1. Pb<sub>2</sub>SnHfO<sub>6</sub> (P4/mmm): PBEsol density 9.792 g/cm³, mean distance to the nearest neighbour 2.207 Å, lattice constant a 4.103 Å, lattice constant c 8.133 Å, mean distance from the Hf site to its 6 nearest neighbours 2.049 Å
2. hcp Ir (P6<sub>3</sub>/mmc), at 15 GPa: GFN1-xTB (tight binding) volume 14.5 Å³ per atom; vs experiment: Ir (Fm-3m) at ambient pressure: volume 14.15 Å³/atom (diffraction)
3. Cd3HgTe2Se2 (Pm): PBEsol mean distance from the Hg site to its 4 nearest neighbours 2.757 Å
4. MnCoPtNi (Pmmm): PBE magnetic moment 1.12 μB per atom